In experiments on BaMnF4 (Cmc21), the volume is 15.93 Å³/atom (245 K, diffraction). When BaMnF4 (Cmc21) is calculated with MS2, the volume is 15.9 Å³/atom. Measurements on TlCl (Pm-3m) find a volume of 29.68 Å³/atom (diffraction). We ran AM05 on B2 TlCl and found that its volume is 27.9 Å³/atom. Measurements on ZnO (P63mc) find a volume of 11.80 Å³/atom (diffraction). When wurtzite ZnO (P63mc) is calculated with revTPSS, the volume is 12.1 Å³/atom. Experiment gives PtFe (P4/mmm) a volume of 13.70 Å³/atom (diffraction). When L10 PtFe is calculated with r2SCAN+D3, the volume is 13.7 Å³/atom. When CuDyGe (P63mc) is calculated with MS2, the volume is 18.1 Å³/atom. In experiments on HoRh (Pm-3m), the volume is 19.44 Å³/atom (diffraction). We ran PBEsol on HoRh (Pm-3m) and found that its volume is 18.9 Å³/atom. As measured, MgI2 (P-3m1) has a volume of 34.18 Å³/atom (150 K, diffraction). When CdI2-type MgI2 is calculated with r²SCAN, the volume is 36.3 Å³/atom. Experiment gives InSc3 (P63/mmc) a volume of 23.13 Å³/atom (diffraction). We ran BEEF-vdW on hexagonal InSc3 and found that its volume is 23.4 Å³/atom. Experimentally, SnCsCl3 (Pm-3m) has a volume of 33.35 Å³/atom (diffraction). We ran HSE06 on cubic SnCsCl3 and found that its volume is 35.2 Å³/atom. Measurements on RuO2 (P42/mnm) find a volume of 10.46 Å³/atom (diffraction). We ran B3LYP on pyrite-type RuO2 and found that its volume is 9.8 Å³/atom. In the lab, IrO2 (P42/mnm) shows a volume of 10.68 Å³/atom (diffraction). When rutile IrO2 is calculated with revPBE+D3, the volume is 10.7 Å³/atom. In the lab, In2CdTe4 (I-4) shows a volume of 34.10 Å³/atom (diffraction). We ran r²SCAN on defect chalcopyrite In2CdTe4 and found that its volume is 36.3 Å³/atom. When Lu5Ge3 (P63/mcm) is calculated with RPBE, the volume is 23.9 Å³/atom. We ran PBE0 on Mo5Ge3 (P63/mcm) and found that its volume is 15.1 Å³/atom. In experiments on Fe2BP3O12 (P63/m), the volume is 11.52 Å³/atom (293 K, diffraction). When Fe2BP3O12 (P63/m) is calculated with PBE, the volume is 12.1 Å³/atom. Experimentally, Cu3Ba2NaS5 (C2/m) has a volume of 21.12 Å³/atom (150 K, diffraction). When Cu3Ba2NaS5 (C2/m) is calculated with BLYP, the volume is 23.2 Å³/atom. When MnGdO3 (Pnma) is measured, the volume is 11.59 Å³/atom (diffraction). We ran PBE+U on orthorhombic MnGdO3 and found that its volume is 12.1 Å³/atom. As measured, Ni2Si (Pnma) has a volume of 10.92 Å³/atom (diffraction). We ran LDA on orthorhombic Ni2Si and found that its volume is 10.3 Å³/atom. Experiment gives Zn3P2 (P42/nmc) a volume of 18.59 Å³/atom (diffraction). When tetragonal Zn3P2 is calculated with vdW-DF3-opt2, the volume is 18.5 Å³/atom. When HfAu (P4/nmm) is calculated with HSE06, the volume is 19.2 Å³/atom. As measured, NaInTe2O6 (Pbca) has a volume of 14.96 Å³/atom (298 K, diffraction). We ran optB88-vdW on NaInTe2O6 (Pbca) and found that its volume is 15.2 Å³/atom. In the lab, GaLaO3 (Pnma) shows a volume of 11.78 Å³/atom (diffraction). We ran r2SCAN+rVV10 on orthorhombic perovskite GaLaO3 and found that its volume is 11.7 Å³/atom. We ran BEEF-vdW on chalcopyrite SnCdAs2 (I-42d) and found that its volume is 30.1 Å³/atom. When Pb3O4 (P42/mbc) is measured, the volume is 18.20 Å³/atom (293 K, diffraction). We ran rVV10 on minium (Pb3O4) and found that its volume is 19.4 Å³/atom.